DFT results

| compound | symmetry | system | method | remark | cell volume per atom [Å3/atom] | experiment |
|---|---|---|---|---|---|---|
| Cs₃RbSe₂ | Fmmm, no. 69 | - | GGA-PBEsol | - | 46.3 | - |
| Sc2HfZr3Al6 | C2 | Imm2 order with 33% unlike pairs | r²SCAN | - | 19.1 | - |
| Zr₂MoSi₂ | P4/mbm, no. 127 | - | SG4 | - | 16.7 | - |
| Zr₄As₃O | Cmmm, no. 65 | - | SOGGA | - | 17.7 | - |
| Na2O | Fd-3m | -1% biaxial strain in the (111) plane | r2SCAN+D3(BJ)-ATM | - | 40.2 | unstrained Na2O (Fm-3m): volume = 14.25 Å³/atom (diffraction) |
| PF₃ | Ama2, no. 40 | - | rev-vdW-DF2 | doubtful: two programs disagree under rev-vdW-DF2 | 16.9 | - |
| Zr₃MoCN₃ | P4/mmm, no. 123 | - | MS-PBEl | - | 11.8 | - |
| In₂SiO | I4̄2d, no. 122 | - | GGA-PBEsol | - | 20.9 | - |
| GeSb2Se4 | I-4m2 | - | AM05 | - | 25.5 | - |
| MnFe₇ | Fm3̄m, no. 225 | - | GGA-PBEsol | doubtful | 10.3 | - |
| CrTe₂ | Pnnm, no. 58 | (001) plane strained biaxially by +1% | r²SCAN | not the ground state | 25.9 | - |
| TaCo2Al | Fm-3m | -0.5% biaxial strain in the (001) plane | r²SCAN | - | 12.9 | - |
| Cu₂SiSe₃ | P2₁/c, no. 14 | (001) plane strained biaxially by +0.75% | GGA-PBEsol | - | 20.2 | - |
| Y₂PtZn | P4/mmm, no. 123 | - | HISS | - | 21.9 | - |
| Rb₂TeO₂F₄ | I4/m, no. 87 | - | SCAN | - | 18.7 | - |
| MgLa₄Ag₂Zn | R3̄m, no. 166 | ε_[0001] = -0.5%, uniaxial | GGA-PBEsol | - | 26.8 | - |
| Nb2PtCo3 | R-3m | - | GGA-PBEsol | - | 13.2 | - |
| Pd₁₂AuSn₃ | P4/mmm, no. 123 | ε_[001] = -2%, uniaxial | GGA-PBEsol | - | 15.5 | - |
| AgAlS₂ | Ama2, no. 40 | - | PET-OMat-S (machine-learned potential) | - | 21.8 | AgAlS2 (P3m1): volume = 18.14 Å³/atom (diffraction) |
| RuCoIr₆ | P4/mmm, no. 123 | - | GGA-PBEsol | - | 13.5 | - |
| Ga₂Al₂Se₃S | P3m1, no. 156 | 2 GPa | rev-vdW-DF2 | - | 22.9 | - |
| TaTiAl6 | Cmme | at 8 GPa | optPBE-vdW | - | 15.1 | - |
| TiSn3S7Te | P3m1 | -1.2% uniaxial strain along [11-20] | rev-vdW-DF2 | - | 23.0 | - |
| IrNi3Au6Al2 | P3m1 | - | r2SCAN+rVV10 | - | 15.6 | - |